{"formula": "cotunnite HfO2", "sg": "Pnma", "case": "compare: structure", "xc": "GGA-PBEsol", "V_PBEsol [Å^3/atom]": 9.79, "E_f (PBEsol) [eV atom⁻¹]": -3.474, "measured": "HfO2 (P21/c): volume = 11.53 Å³/atom (diffraction); HfO2 (phase not stated): formation enthalpy = -271 kcal/mol (298 K)"}
{"formula": "Y2Pt3Si", "sg": "P-1", "case": "compare: mixture", "xc": "GGA-PBEsol", "V_PBEsol [Å^3/atom]": 18.73, "E_f (PBEsol) [eV atom⁻¹]": -1.190}
{"formula": "titanium nitride TiN", "case": "compare: elements", "xc": "GGA-PBEsol", "V_PBEsol [Å^3/atom]": 9.29, "E_f (PBEsol) [eV atom⁻¹]": -1.920, "measured": "volume = 9.49 Å³/atom (diffraction), formation enthalpy = -1.74 eV/atom (NaCl type, 298 K)"}
{"formula": "YB2C2", "sg": "P4/mbm", "case": "compare: mixture", "xc": "GGA-PBEsol", "V_PBEsol [Å^3/atom]": 9.95, "E_f (PBEsol) [eV atom⁻¹]": -0.495}
{"formula": "lutetium aluminum oxide LuAlO3", "sg": "R-3", "case": "compare: mixture", "xc": "GGA-PBEsol", "V_PBEsol [Å^3/atom]": 11.16, "E_f (PBEsol) [eV atom⁻¹]": -3.345}
{"formula": "tetragonal LaVO4", "case": "compare: elements", "xc": "GGA-PBEsol", "V_PBEsol [Å^3/atom]": 14.93, "E_f (PBEsol) [eV atom⁻¹]": -3.085, "measured": "LaVO4 (P21/c): volume = 13.90 Å³/atom (293 K, diffraction)"}
{"formula": "titanium cobalt boride TiCoB", "sg": "P-62m", "case": "compare: mixture", "xc": "GGA-PBEsol", "V_PBEsol [Å^3/atom]": 9.97, "E_f (PBEsol) [eV atom⁻¹]": -0.775}
{"formula": "Na2S", "sg": "P-62m", "case": "compare: structure", "xc": "GGA-PBEsol", "V_PBEsol [Å^3/atom]": 20.84, "E_f (PBEsol) [eV atom⁻¹]": -1.037, "measured": "Na2S (Fm-3m): volume = 23.39 Å³/atom (diffraction), formation enthalpy = -389.1 kJ/mol, or -1.344 eV/atom (298 K)"}